Calculated properties

crystal & symmetry & case & theory & computed VBM–CBM gap [eV] & expt. \\
\hline
BaCaSb (101) surface & P4/nmm & 12.9 Å film & HSE12s & 0.00 & - \\
Mn2Ge & - & slab cut parallel to the (10-10) plane, about 14 Å thick & BEEF-vdW & 0.00 & - \\
VPt3Zn2 & - & slab cut parallel to the (110) plane, about 8 Å thick ({110} on the underlying tetragonal axes), with Pd for the outermost Pt & HSEsol & 0.00 & - \\
In2GeTe & I-42d & - & DFT (PBEsol) & 0.00 & - \\
Sn2SSe3 & Cm & two-dimensional (2D) nanosheet, 1 layer & LAK & 1.45 & - \\
Ag5Sn & C2/m & - & TPSS & 0.00 & - \\
Li2O & P42/mnm & (001) surface, 10.7 Å film & sX-LDA & 4.13 & bulk Li2O (Fm-3m): band gap 8.0 eV \\
RbK2I3 (10-10) surface & P-3m1 & 13.1 Å film & DFT (PBEsol) & 2.68 & - \\